First-principles data

Crystal  Space group  Functional  Average volume per atom [Å^3/atom]  observed
ordered In₀.₅Al₀.₅O  Pna2₁, #33  r²SCAN+rVV10  15.9  -
LiFeCr4O8  F-43m  r²SCAN+U  10.2  -
Ga₂Ge₂O₇  P2₁/c, #14  DFT (r2SCAN)  11.9  -
pyrochlore Ca₂Sb₂O₇  -  DFT (r2SCAN)  12.6  volume 12.27 Å³/atom (diffraction)
Li₂Zn₃F₈  P4₃32, #212  DFT (r2SCAN)  11.4  -
HoScO₃  Pnma, #62  r²SCAN+rVV10  12.0  volume 12.26 Å³/atom (diffraction)
BaBiO₂(NO₃)  Cm, #8  r²SCANh  16.5  -
paraelectric LiNbO₃  -  B3LYP  10.7  volume 10.29 Å³/atom (diffraction)
PaVO₅  Pbcm, #57  DFT (r2SCAN)  13.4  -
HgPt₂Te₃  P3̄m1, #164  r²SCAN+rVV10  24.6  -
pyrite FeS₂  -  r²SCAN+rVV10  13.0  volume 13.25 Å³/atom (diffraction)
chalcopyrite CdSnP₂  I4̄2d, #122  r²SCAN+rVV10  25.2  -
NaSbP2Se6  P21  r²SCAN+rVV10  25.5  -
Al2CTe  I-42d  HSE06+D3  17.9  -
CuGaCl₄  P4̄2c, #112  r²SCAN+rVV10  23.6  volume 24.90 Å³/atom (288 K, diffraction)
ordered InAs₀.₅P₀.₅  P4̄m2, #115  hybrid DFT (HSE06)  27.1  -
Sc₁₀Al₄O₃  I4/mmm, #139  DFT (r2SCAN)  17.9  -
Ca4HfN4  P-1  HSE06+D3  16.1  -
Zr₆N₅  C2/m, #12  DFT (r2SCAN)  13.2  -
GaSiO₃  P2₁, #4  DFT (r2SCAN)  14.8  -
Fe₅Ga₃Ge₂  Cmcm, #63  DFT (r2SCAN)  13.8  -
Ti₃VO₈  C222, #21  r²SCAN+U  11.5  -
Sr₆MgSn(BO₃)₆  R3̄, #148  DFT (r2SCAN)  12.1  -
SrIn₂O₄  Pnma, #62  r²SCANh  13.2  volume 13.10 Å³/atom (diffraction)
ZrMoO₅  Pnma, #62  r²SCANh  15.6  -
TaNbSe  P4/nmm, #129  r²SCAN+rVV10  18.8  -
Rb₂PO₃F  Pnma, #62  HSE06+D3  17.6  volume 18.15 Å³/atom (290 K, diffraction)
stannite-type Cu₂HgSiTe₄  -  r²SCAN+rVV10  27.5  -
Ba₆IrO₂  C2/m, #12  DFT (r2SCAN)  37.1  -
otavite (CdCO3)  R-3c  r²SCAN+rVV10  11.3  volume 11.39 Å³/atom (diffraction)
LiSbO₃  R3c, #161  hybrid DFT (HSE06)  10.2  LiSbO3 (Pnna): volume 10.78 Å³/atom (diffraction)
Cu₅Ge  P6̄2m, #189  DFT (r2SCAN)  12.0  -